Computed values

Th3P4-type Nd$_3$Te$_4$ | RPBE | lattice parameter a 9.647 Å; vs experiment: a = 9.43 Å (diffraction)
3C-SiC (F-43m) | optB86b-vdW | transverse optical phonon frequency at the Γ point 780 1/cm; vs experiment: zone-centre TO phonon = 796 cm⁻¹ (cubic)
GaAs | DFT-r2SCAN (remark: from a repeat of the vibrations alone) | transverse optical phonon frequency at the Γ point 266 1/cm; vs experiment: zone-centre TO phonon = 268 cm⁻¹ ((100) substrate, Raman)
full-Heusler Ni$_2$HfSn (Fm$\bar{3}$m) | r2SCAN+D4 | formation energy -0.5 eV/atom
CsInTe$_2$ (C2/c) | MS2 | formation energy -0.8 eV/atom
Mo | B3LYP | Debye temperature 455 K; vs experiment: Debye temperature = 450 K (compiled low-temperature limit)
BiCu$_3$S$_3$ (P2$_1$2$_1$2$_1$) | r2SCAN+rVV10 | maximum phonon frequency at Γ with the non-analytical term correction 357 1/cm
hexagonal Sc3In (P63/mmc) | LAK | mean atomic volume 24 Å³ per atom; vs experiment: volume = 23.13 Å³/atom (diffraction)
spinel ZnGa2O4 (Fd-3m), on the r2SCAN structure | evGW0 | theoretical E$_g$^dir 5.53 eV
K$_3$B$_6$O$_{10}$Cl (R3m) | r2SCANh | theoretical E$_g$^dir 6.89 eV
SnNb$_2$O$_6$ (C2/c), on the r2SCAN structure | QSGW | theoretical E$_g$^dir 3.66 eV
HoIr2 (Fd-3m) | DFT-PBEsol | lattice parameter a 7.467 Å; vs experiment: a = 7.49 Å (C15 Cu2Mg type)
hexagonal MgB$_2$ | PET-OMat (a learned potential that was trained on PBE), at its own relaxed structure and not DFT's | formation energy -0.1 eV/atom; vs experiment: formation enthalpy = -51.5 kJ/mol (calorimetry)
MnB$_4$ (P2$_1$/c) | PET-OMat, Reuss's bound at 300 K, on a structure that the potential relaxed and DFT didn't | bulk elastic modulus 232 GPa; vs experiment: bulk modulus = 254 GPa (monoclinic, Peierls-distorted, synchrotron powder X-ray diffraction in diamond anvil cell)
spinel CoCr$_2$O$_4$ (Fd$\bar{3}$m) | rev-vdW-DF2 | lattice parameter a 8.290 Å; vs experiment: a = 8.332 Å (spinel, X-ray diffraction)
triclinic Ag$_2$Mo$_2$O$_7$ | DFT (LDA) | static k value 19; vs experiment: static permittivity = 13.3 (ceramic, microwave, sintered at 460 C)
EuIrGe$_3$ (I4mm) | B3LYP | mean atomic volume 21 Å³ per atom
Sc$_3$CrO$_6$ (R$\bar{3}$) | optB86b-vdW | mean atomic volume 11 Å³ per atom
TlPbI3 (Cmcm) | PBE0 | theoretical band gap 3.5 eV; vs experiment: band gap = 2.25 eV (single crystal)
C15 ZrFe$_2$ | revPBE+D3 | lattice parameter a 6.938 Å; vs experiment: a = 7.074 Å
CeRu4P12 (Im-3) | r2SCAN-L | mean atomic volume 16 Å³ per atom
C15 CsBi$_2$ | revTPSS | v$_L$ 2.43 km/s | transverse elastic wave velocity 1.26 km/s | Debye temperature 125 K; vs experiment: Debye temperature = 123 K (single crystal, calorimetric, low-temperature specific heat)
bcc Cr | BLYP | bulk elastic modulus 162 GPa; vs experiment: bulk modulus = 160.2 GPa
YGa$_2$ (P6/mmm) | BEEF-vdW, with its ensemble's spread | formation energy -0.6 eV/atom; vs experiment: formation enthalpy = -204 kJ/mol (give or take 0.024, by direct synthesis calorimetry)